crystal & space group & case & method & remark & result & experiment \\
\hline
orthorhombic SnHfSi$_{2}$O$_{8}$ & Cmm2 & - & PBEsol & - & energy of formation -2.57 eV per atom & - \\
delta′-Ti$_{2}$N & I4$_{1}$/amd & ε$_{biax}$ = -1% in the (001) plane & r2SCAN & - & strain normal to the (001) plane 0.583 % & - \\
monoclinic RbC$_{2}$O$_{2}$ & C2/m & - & r2SCAN & doubtful: it relaxed to a cell whose proportions differ from the given one's by over 8% & volume 16.4 Å³ per atom & - \\
K2CsOBr & P4/mmm & - & LDA & - & calculated smallest direct gap 0.255 eV & - \\
Gd3ZrO & P-4m2 & -1.5% uniaxial strain along [001] & PBEsol & - & net moment 0.00 μB per atom & - \\
orthorhombic ScIrGa$_{2}$ & Cmcm & uniaxial strain ε = +1.5% along [010] & PET-OMat-S (machine-learned potential) & without LO-TO splitting & top optical phonon 223 cm⁻¹ & - \\
orthorhombic ScGa$_{2}$AlN$_{4}$ & Amm2 & +1.5% [100] uniaxial strain, lateral dimensions fixed & GW (G0W0@r2SCAN) & - & calculated smallest direct gap 3.990 eV & - \\
trigonal La$_{3}$In$_{2}$Ga & P-3m1 & uniaxial strain ε = +0.75% along [11-20] & r2SCAN & - & density of states within about 0.2 eV of the Fermi level 0.494 states/eV per atom; energy relative to the unstrained cell 0.327 meV/atom; uniaxial stress, positive in tension 0.445 GPa & - \\
monoclinic WN & Cm & - & TPSS & - & density of states within about 0.2 eV of the Fermi level 0.134 states/eV per atom & - \\
tetragonal LaHf$_{2}$Ga$_{2}$ & I4/mmm & - & r2SCAN & - & resistivity times mean free path, ρλ (along c) 9.694 10⁻¹⁶ Ω m² & - \\
MgPb2Zn2S5 & R3m & - & optB86b-vdW & doubtful: it includes the strain energy of another functional's geometry & energy of formation -0.81 eV per atom & - \\
orthorhombic In$_{3}$AlP$_{3}$Sb & Pmm2 & ε$_{biax}$ = +3% in the (100) plane & PET-OMat-S+D3(BJ) (machine-learned potential) & - & volume 27.3 Å³ per atom & - \\
high-temperature tetragonal NbPO$_{5}$ & - & ε$_{biax}$ = +0.8% in the (100) plane & WC & - & calculated smallest direct gap 3.447 eV & - \\
trigonal Cd$_{3}$Zn$_{3}$Se$_{5}$Te & P3m1 & - & PBEsol & - & mean electron mass 0.07 electron masses & - \\
rhombohedral K$_{3}$Ag$_{3}$P$_{2}$ & R-3m & - & PBEsol+D3(BJ) & - & calculated smallest direct gap 0.930 eV & - \\
tetragonal BaGaAlSe$_{4}$ & P4/nbm & ε$_{biax}$ = -1.5% in the (001) plane & r2SCAN+D3(BJ)-ATM+SOC & - & calculated smallest direct gap 2.519 eV & - \\
monoclinic ordered ZnTe$_{0.5}$Se$_{0.5}$ & Cm & under biaxial strain of +2.4% in the (001) plane, other dimensions fixed & LDA & - & calculated smallest direct gap 0.848 eV & unstrained ZnTe0.5Se0.5 (alloy, F-43m): band gap 2.12 eV \\
β-PbO$_{2}$ & - & - & PET-OMAD-S (machine-learned potential) & - & volume 14.3 Å³ per atom & volume 13.88 Å³/atom (diffraction) \\
monoclinic Na$_{3}$Ag$_{2}$AuC$_{6}$ & C2/m & - & MACE-MPA-0 (machine-learned potential) & - & transverse speed of sound in a polycrystal 2.066 km/s; elastic Debye temperature 257.4 K & - \\
hexagonal TiB$_{2}$ & - & under biaxial strain of +2.4% in the (10-10) plane, other dimensions fixed & PBEsol & - & density of states within about 0.2 eV of the Fermi level 0.139 states/eV per atom; energy relative to the unstrained cell 19.50 meV/atom; mean in-plane stress, positive in tension 14.72 GPa & - \\
orthorhombic BiSbOS$_{2}$ & Ima2 & fixed YBiOS$_{2}$ cell & r2SCAN & - & lowest optical phonon at the zone centre (negative if imaginary) -135.0 cm⁻¹; mean electronic relative permittivity 12.92; long-wavelength refractive index (mean over directions) 3.595 & - \\
trigonal HfZr$_{2}$S$_{2}$Se$_{4}$ & P3m1 & pressure: 6 GPa & rVV10 & - & volume 22.2 Å³ per atom & - \\
tetragonal CuInSn & P4$_{2}$/mmc & - & mBEEF & - & volume 21.2 Å³ per atom & - \\
orthorhombic In$_{2}$Ga$_{4}$PAs$_{5}$ & Pmm2 & - & LDA & - & calculated band gap 0.18 eV & - \\
hexagonal KCdP & P6$_{3}$/mmc & - & r2SCAN & - & energy of formation -0.48 eV per atom & - \\
tetragonal Ti$_{2}$FeIr$_{2}$PdAl$_{2}$ & P-4m2 & - & PBEsol+DMFT & - & largest lasting moment of a d shell in the paramagnet 0.660 μB; largest instantaneous moment of a d shell 1.783 μB; mass enhancement of the quasiparticles 1.557 & - \\
tetragonal Ba$_{4}$AsBiO & I4mm & - & PBEsol & - & elastic Debye temperature 181.1 K & - \\
tetragonal RhNi$_{3}$ & I4/mmm & - & PET-OMat-S (machine-learned potential) & - & volume 11.7 Å³ per atom & - \\
rhombohedral Y$_{2}$GaC & R-3m & - & LDA (VWN) & - & density of states within about 0.2 eV of the Fermi level 0.889 states/eV per atom; mean Fermi velocity 2.917 10⁵ m/s & - \\
orthorhombic Nb$_{2}$MoAl & Ama2 & - & r2SCAN & - & density of states within about 0.2 eV of the Fermi level 1.196 states/eV per atom & - \\
cubic AuPbBi & F-43m & - & PBEsol & - & highest zone-centre vibration of the computed cell 102.8 cm⁻¹ & - \\
rhombohedral CsKLuInCl$_{6}$ & R3 & - & PBEsol & - & lowest optical phonon at the zone centre (negative if imaginary) 33.16 cm⁻¹; mean electronic relative permittivity 3.160; long-wavelength refractive index (mean over directions) 1.778; birefringence (extraordinary less ordinary index) -0.032 & - \\